Computed values

Task: estimate the DFT (PBEsol) result for AlV$_6$Sb (Pm$\bar{3}$, cubic).
Answer: formation energy -0.19 eV/atom

Task: estimate the r2SCAN meta-GGA result for HfZn$_2$O$_4$ (C2/m, monoclinic).
Answer: formation energy -2.49 eV/atom

Task: estimate the r2SCAN meta-GGA result for SiC (silicon carbide) (Imm2, orthorhombic) (remark: without LO-TO splitting).
Answer: maximum zone-center phonon frequency (no LO-TO splitting) 885 cm-1
In experiments on SiC (3-layer polytype, F-43m), the highest zone-centre phonon is 795 cm⁻¹ (Raman).

Task: estimate the PET-OMAD-S (machine-learned potential) result for Al$_4$MgCa (F$\bar{4}$3m, cubic).
Answer: formation energy -0.16 eV/atom

Task: estimate the BLYP result for KClF (I4/mmm, tetragonal).
Answer: formation energy -1.91 eV/atom

Task: estimate the WC result for IrCuHf$_2$ (Fm$\bar{3}$m, cubic).
Answer: V/N 16.9 Å³/atom

Task: estimate the HSE06 hybrid DFT result for CdS (R3m) (+0.75% biaxial strain in the (0001) plane).
Answer: V/N 25.7 Å³/atom
In experiments on unstrained CdS (F-43m), the volume is 24.81 Å³/atom (diffraction).

Task: estimate the HSE06 hybrid DFT result for Hf$_3$CN (R3m, rhombohedral) (remark: doubtful: it includes the strain energy of another functional's geometry).
Answer: formation energy -1.21 eV/atom

Task: estimate the rVV10 result for TlHI$_2$ (C2/c, monoclinic).
Answer: V/N 37.0 Å³/atom

Task: estimate the r2SCAN meta-GGA result for Ca2AuCu (Amm2).
Answer: DOS near E$_F$ (about ±0.2 eV) 0.526 states/eV per atom, mean magnitude of the group velocity on the Fermi surface 5.324 10⁵ m/s, direction-averaged ω$_p$ 4.744 eV and direction-averaged ρλ 14.56 10⁻¹⁶ Ω m²

Task: estimate the DFT (PBEsol) result for SnCdAg$_2$STe$_3$ (Cm, monoclinic) (-3% uniaxial strain along [010]).
Answer: V/N 30.0 Å³/atom

Task: estimate the r2SCAN+D3(BJ)-ATM result for ordered Zn$_{0.8}$Hg$_{0.2}$Te (R3m, rhombohedral) (on the lattice of Cd4HgTe5).
Answer: calculated E$_g$^dir 0.338 eV

Q: What does DFT (PBEsol) give for Mg$_2$NH (R$\bar{3}$m, rhombohedral)?
A: The lowest zone-center optical phonon frequency (negative if imaginary) is 293.4 cm-1.

Q: What does MACE-MPA-0+D3(BJ) (machine-learned potential) give for SnZrTiS$_6$ (Cm, monoclinic) (+1.6% biaxial strain in the (001) plane)?
A: The V/N is 21.5 Å³/atom.

Task: estimate the AM05 result for rock-salt zirconium nitride (Fm$\bar{3}$m, cubic) (+1.6% biaxial strain in the (110) plane).
Answer: DOS near E$_F$ (about ±0.2 eV) 0.338 states/eV per atom and mean magnitude of the group velocity on the Fermi surface 9.894 10⁵ m/s

Q: What does r2SCAN+SOC give for SrC6 (R-3m)?
A: The DOS near E$_F$ (about ±0.2 eV) is 0.221 states/eV per atom.

Q: What does MS0 give for MgTeO$_4$ (I$\bar{4}$, tetragonal)?
A: The V/N is 21.8 Å³/atom.

Task: estimate the r2SCAN meta-GGA result for Ni$_4$W (I4/mmm, tetragonal) (on the lattice of WRh4).
Answer: calculated band gap 0.00 eV

Q: What does DFT (PBEsol) give for Cs2SnGeF2Br4 (Pm)?
A: The electron effective mass is 0.55 m_0.

Q: What does HSE06 hybrid DFT give for NbCdGa2 (P4/mmm)?
A: The lowest zone-center optical phonon frequency (negative if imaginary) is 119.1 cm-1.

Task: estimate the rev-vdW-DF2 result for BaInAlGe2 (P3m1).
Answer: DOS near E$_F$ (about ±0.2 eV) 0.157 states/eV per atom

Q: What does HSE06 hybrid DFT give for TiSrSb (I4/mmm, tetragonal) (+1% biaxial strain in the (110) plane)?
A: The calculated band gap is 0.00 eV.

Task: estimate the PET-OMAD-S (machine-learned potential) result for Nb4VCrC2N4 (Cm) (-3% biaxial strain in the (100) plane).
Answer: V/N 9.7 Å³/atom

Task: estimate the r2SCAN meta-GGA result for HgSnS$_2$ (C2, monoclinic) (remark: doubtful: it relaxed to a cell whose proportions differ from the given one's by over 8%).
Answer: V/N 25.4 Å³/atom

Q: What does PET-OMat-S+D3(BJ) (machine-learned potential) give for CBrN (Pmmn, orthorhombic) (at 2 GPa) (remark: without LO-TO splitting)?
A: The maximum zone-center phonon frequency (no LO-TO splitting) is 2229 cm-1.
Measurements on CBrN (Pmmn) at ambient pressure find a highest zone-centre phonon of 2190 cm⁻¹ (polycrystal, 78 K, Raman).

Task: estimate the HSE06 hybrid DFT result for Mo$_2$CuYO$_8$ (P$\bar{1}$, triclinic).
Answer: electron effective mass 1.42 m_0

Task: estimate the DFT (PBEsol) result for RhVNb$_2$ (P4/mmm, tetragonal) (+1.5% biaxial strain in the (001) plane).
Answer: calculated band gap 0.00 eV

Q: What does BEEF-vdW give for chalcopyrite TlAgSe$_2$ (-2.25% biaxial strain in the (100) plane)?
A: The V/N is 31.0 Å³/atom.
In the lab, unstrained TlAgSe2 (P-31m) shows a volume of 28.01 Å³/atom (diffraction).

Task: estimate the SCAN result for Ga$_3$In$_3$Y$_2$Sb$_8$ (P3m1, trigonal) (remark: doubtful: it includes the strain energy of another functional's geometry).
Answer: formation energy -0.25 eV/atom

Task: estimate the DFT-LDA result for ScZrIr2 (P4/mmm).
Answer: DOS near E$_F$ (about ±0.2 eV) 0.518 states/eV per atom and mean magnitude of the group velocity on the Fermi surface 4.796 10⁵ m/s

Task: estimate the r2SCAN meta-GGA result for MgScNO (P4/mmm) (at 10 GPa) (remark: without LO-TO splitting).
Answer: maximum zone-center phonon frequency (no LO-TO splitting) 589 cm-1

Task: estimate the r2SCAN meta-GGA result for RbMgH2F (P4/mmm) (+0.75% uniaxial strain along [110]).
Answer: V/N 13.7 Å³/atom